| formula | symmetry | system | method | remark | result | measured |
|---|---|---|---|---|---|---|
| ilmenite-type ZnSnO3 | - | +1.5% biaxial strain in the (0001) plane, other dimensions held | GGA-PBEsol | - | calculated band gap 1.20 eV | unstrained ZnSnO3 (R-3): optical gap 3.7 eV (at an unstated temperature, by optical absorption) |
| RuFe5Pt2 | Cmmm | - | WC | doubtful: it includes the strain energy of another functional's geometry | formation energy -0.01 eV per atom | - |
| Ti2Pd3 | Cmcm | - | MEAM (force field) | - | volume 15.3 Å³ per atom | volume 15.33 Å³/atom (diffraction) |
| IrNi7Si8 | Cm | at 4 GPa | PET-OMat-S (machine-learned potential) | - | volume 12.2 Å³ per atom | - |
| WMo3N2 | C2/m | -2% biaxial strain in the (010) plane | SevenNet-l3i5 (machine-learned potential) | - | volume 11.9 Å³ per atom | - |
| PtMn | P4/mmm | +4.5% shear strain between [100] and [001] | GGA-PBE | - | calculated band gap 0.00 eV | unstrained PtMn (P4/mmm): band gap 0 eV (metallic, no gap) |
| PbI2 | - | 2D sheet, +1% biaxial strain in its plane | GGA-PBEsol | - | calculated band gap 2.41 eV | - |
| TaSn2Se6 | P-3m1 | +3% biaxial strain in the (0001) plane, other dimensions held | optB88-vdW | - | density of states within about 0.2 eV of the Fermi level 0.355 states/eV per atom; energy relative to the unstrained cell 18.85 meV/atom; mean in-plane stress, positive in tension 3.483 GPa | - |
| HfZrC2 | R-3m | -2% biaxial strain in the (0001) plane | GGA-PBEsol | - | lowest optical phonon at the zone centre (negative if imaginary) 171.0 cm⁻¹ | - |
| Li2NbOsO6 | R-3 | - | GGA-PBEsol | - | volume 10.4 Å³ per atom | - |
| Ni9Zn3B2C3 | P-62m | - | GGA-PBE | - | volume 9.6 Å³ per atom | - |
| NaCu3HfSe4 | P-43m | - | GGA-PBEsol | - | calculated smallest direct gap 1.440 eV | - |
| Cd3STe2 | I-4m2 | -1% biaxial strain in the (100) plane | Stillinger-Weber (force field) | - | energy relative to the unstrained cell 1.700 meV/atom; mean in-plane stress, positive in tension -0.890 GPa | - |
| Fe9PtPd2 | P4/mmm | +1% biaxial strain in the (001) plane | MACE-MPA-0 (machine-learned potential) | - | volume 13.0 Å³ per atom | - |
| RuAsBr | P-6m2 | - | rev-vdW-DF2 | - | density 6.903 g/cm³; mean distance to the nearest neighbour 2.597 Å; lattice constant a 3.339 Å; lattice constant c 12.75 Å; mean distance from the Ru site to its 6 nearest neighbours 2.597 Å | - |
| Al4AsPSb2 | Fmm2 | - | LDA | - | hole mass (harmonic mean over directions) 0.353 m_e | - |
| TaMoC2 | P4/mmm | -1% uniaxial strain along [110] | AM05 | - | calculated band gap 0.00 eV | - |
| LaTaO4 | P-4m2 | - | r²SCAN | - | volume 12.5 Å³ per atom | LaTaO4 (Cmc21): volume 13.70 Å³/atom (diffraction) |
| ZrC | P63/mmc | at 10 GPa | r²SCAN | - | volume 12.5 Å³ per atom | ZrC (Fm-3m) at ambient pressure: volume 12.98 Å³/atom (298 K, diffraction) |
| RbFeBO3 | P212121 | - | PBE+U | - | magnetic moment 0.00 μB per atom | - |
| Gd2Pt2Ge | Fdd2 | - | PBE+U | - | lattice constant a 9.810 Å; lattice constant b 15.69 Å; lattice constant c 5.568 Å | - |
| Al4SbAs3 | Amm2 | - | PBE0@PBE | - | calculated smallest direct gap 2.023 eV | - |
| face-centered cubic Ru | - | - | GGA-PBEsol | - | density of states within about 0.4 eV of the Fermi level 1.060 states/eV per atom | - |
| Ta3VO8 | P2/m | +2% biaxial strain in the (001) plane | LDA | - | calculated band gap 0.00 eV | - |